Calculated properties

formula; space group; case; functional; remark; result; experiment
inverse spinel Mg2TiO4; Imma; neutral V_O (next to 3 Mg and 1 Ti), 28-atom simulation cell; r2SCAN; -; "calculated widest DOS gap near the Fermi level E_F 2.124 eV; calculated energy of the lowest unoccupied state relative to the highest occupied state 0.000 eV"; -
Ti3SnO8; P2; N substituting for O (site 2 of 4), 1 in 32; RS-DDH; -; "calculated widest DOS gap near the Fermi level E_F 2.640 eV; calculated energy of the lowest unoccupied state relative to the highest occupied state 2.640 eV; net spin magnetic moment per cell 1 μ_B; maximum local spin moment 0.671 μ_B"; -
InGaZnO4; R3m; Au_Ga, on 1 of 4 sublattice sites; r²SCAN+rVV10; -; "calculated widest DOS gap near the Fermi level E_F 1.644 eV; calculated energy of the lowest unoccupied state relative to the highest occupied state 1.644 eV"; undoped InGaZnO4 (R-3m): band gap 3.5 eV (single crystal)
MgPb2Sn3Te6; C2/m; -; PBEsol; -; "calculated widest DOS gap near the Fermi level E_F 0.420 eV; calculated energy of the lowest unoccupied state relative to the highest occupied state 0.420 eV"; -
CuC2N3; Cmcm; -; LDA; -; "calculated widest DOS gap near the Fermi level E_F 2.607 eV; calculated energy of the lowest unoccupied state relative to the highest occupied state 2.607 eV"; -
Mg3Cd3Se2Te4; P3m1; vanadium on the Cd site (site 1 of 3), on 1 of 9 sublattice sites; r²SCANh; -; "calculated widest DOS gap near the Fermi level E_F 1.799 eV; calculated energy of the lowest unoccupied state relative to the highest occupied state 1.799 eV; net spin magnetic moment per cell 3 μ_B; maximum local spin moment 2.585 μ_B"; -
NaCd2InS4; I-42m; -; r2SCAN; -; "calculated widest DOS gap near the Fermi level E_F 1.962 eV; calculated energy of the lowest unoccupied state relative to the highest occupied state 1.962 eV"; -
SrZrGe2O7; C2; -; r2SCAN; -; "calculated widest DOS gap near the Fermi level E_F 4.666 eV; calculated energy of the lowest unoccupied state relative to the highest occupied state 4.666 eV"; -
Hf3SnO8; P2; P_O (site 1 of 4), on 1 of 16 sublattice sites; B1WC; -; "calculated widest DOS gap near the Fermi level E_F 1.225 eV; calculated energy of the lowest unoccupied state relative to the highest occupied state 1.003 eV; net spin magnetic moment per cell 0.992 μ_B; maximum local spin moment 0.354 μ_B"; -
Ca3RuO6; R-3; neutral Cu_i, 40-atom simulation cell; HSE06; doubtful; "calculated widest DOS gap near the Fermi level E_F 0.753 eV; calculated energy of the lowest unoccupied state relative to the highest occupied state 0.753 eV; net spin magnetic moment per cell 9 μ_B; maximum local spin moment 2.134 μ_B"; -
Y2VO5; C2/c; Ta substituting for Y (6-fold site), 1 in 8; PBEsol; -; "calculated widest DOS gap near the Fermi level E_F 2.933 eV; calculated energy of the lowest unoccupied state relative to the highest occupied state 0.000 eV"; -
Al6P2As3Sb; Pm; -; B3PW91; -; "calculated widest DOS gap near the Fermi level E_F 1.860 eV; calculated energy of the lowest unoccupied state relative to the highest occupied state 1.860 eV"; -
CsNa2P; Pmmn; neutral Na_i, 32-atom simulation cell; HSE06; -; "calculated widest DOS gap near the Fermi level E_F 0.792 eV; calculated energy of the lowest unoccupied state relative to the highest occupied state 0.000 eV"; -
Th2NBiO; I-4m2; S_N, on 1 of 5 sublattice sites; TASK; -; "calculated widest DOS gap near the Fermi level E_F 1.081 eV; calculated energy of the lowest unoccupied state relative to the highest occupied state 0.000 eV"; -
SrSn2Se3; C2/m; Al_Sn, on 1 of 10 sublattice sites; r2SCAN; -; "calculated widest DOS gap near the Fermi level E_F 1.011 eV; calculated energy of the lowest unoccupied state relative to the highest occupied state 0.000 eV"; -
Tl4Br3At; Cmmm; Cd_Tl (next to 2 At and 4 Br), on 1 of 16 sublattice sites; HSE06; -; "calculated widest DOS gap near the Fermi level E_F 1.349 eV; calculated energy of the lowest unoccupied state relative to the highest occupied state 0.733 eV; net spin magnetic moment per cell 1 μ_B; maximum local spin moment 0.451 μ_B"; -
rock-salt AlN; -; Zn_Al, on 1 of 16 sublattice sites; LDA; -; "calculated widest DOS gap near the Fermi level E_F 4.318 eV; calculated energy of the lowest unoccupied state relative to the highest occupied state 0.000 eV"; undoped AlN (adamantine, P63mc): band gap 6.2 eV (300 K)
MgZn2O3; Pm; Cd_Zn (site 4 of 4), on 1 of 16 sublattice sites; r²SCAN+SOC; -; "calculated widest DOS gap near the Fermi level E_F 1.764 eV; calculated energy of the lowest unoccupied state relative to the highest occupied state 1.764 eV"; MgZn2O3 (alloy, P63mc): band gap 3.99 eV (film, optical transmission)
double perovskite Sr2AlTaO6; Fm-3m; Pt_Ta, on 1 of 4 sublattice sites; TASK; -; "calculated widest DOS gap near the Fermi level E_F 2.973 eV; calculated energy of the lowest unoccupied state relative to the highest occupied state 0.000 eV"; -
SrCaGa4O8; Imm2; -; LDA; -; "calculated widest DOS gap near the Fermi level E_F 2.942 eV; calculated energy of the lowest unoccupied state relative to the highest occupied state 2.942 eV"; -
YAgHfS4; Imma; -; HISS; -; "calculated widest DOS gap near the Fermi level E_F 2.154 eV; calculated energy of the lowest unoccupied state relative to the highest occupied state 2.154 eV"; -
wurtzite-stannite Cu2ZnSiSe4; -; -; N12; -; "calculated widest DOS gap near the Fermi level E_F 0.667 eV; calculated energy of the lowest unoccupied state relative to the highest occupied state 0.667 eV"; band gap 2.2 eV (wurtz-stannite, 300 K, indirect)
RuAl2; I4/mmm; -; HSE06; -; "calculated widest DOS gap near the Fermi level E_F 0.449 eV; calculated energy of the lowest unoccupied state relative to the highest occupied state 0.449 eV"; RuAl2 (Fddd): band gap 0.3 eV (polycrystal, 95% dense, Arrhenius fit of resistivity above 500 K)
PtSSe; -; As_Se (site 2 of 3) in a sheet, on 1 of 9 sublattice sites; r2SCAN; -; "calculated widest DOS gap near the Fermi level E_F 1.349 eV; calculated energy of the lowest unoccupied state relative to the highest occupied state 0.000 eV"; -
Ga2Al4P3As3; P3m1; Mg substituting for Al (site 4 of 4), 1 in 16; PBEsol+D3(BJ); -; "calculated widest DOS gap near the Fermi level E_F 1.121 eV; calculated energy of the lowest unoccupied state relative to the highest occupied state 0.000 eV"; -
Ta2NbVO10; Amm2; -; HSE06; -; "calculated widest DOS gap near the Fermi level E_F 3.478 eV; calculated energy of the lowest unoccupied state relative to the highest occupied state 3.478 eV"; -
Mg2Zn6S5Se3; P3m1; Cu substituting for Zn (site 3 of 6), 1 in 18; r²SCAN+D3(BJ); -; "calculated widest DOS gap near the Fermi level E_F 1.974 eV; calculated energy of the lowest unoccupied state relative to the highest occupied state 0.000 eV"; -
WCl3Br; Immm; neutral Br_i, 30-atom simulation cell; HSE06+D3(BJ); doubtful; calculated widest DOS gap near the Fermi level E_F 0.787 eV; -
Sc2CdSnO6; R3; -; HISS; -; "calculated widest DOS gap near the Fermi level E_F 5.238 eV; calculated energy of the lowest unoccupied state relative to the highest occupied state 5.238 eV"; -
K2Sb2SeTe3; P1; -; DD-RSH-CAM; -; "calculated widest DOS gap near the Fermi level E_F 1.849 eV; calculated energy of the lowest unoccupied state relative to the highest occupied state 1.849 eV"; -
chalcopyrite CuGaTe2; I-42d; Ag substituting for Cu, 25% Ag; HSE06; -; "calculated widest DOS gap near the Fermi level E_F 1.228 eV; calculated energy of the lowest unoccupied state relative to the highest occupied state 1.228 eV"; undoped CuGaTe2 (chalcopyrite, I-42d): band gap 1.23 eV
YGaO3; C2/c; neutral V_O (site 1 of 3), 40-atom simulation cell; HSE06; -; "calculated widest DOS gap near the Fermi level E_F 3.619 eV; calculated energy of the lowest unoccupied state relative to the highest occupied state 3.619 eV"; -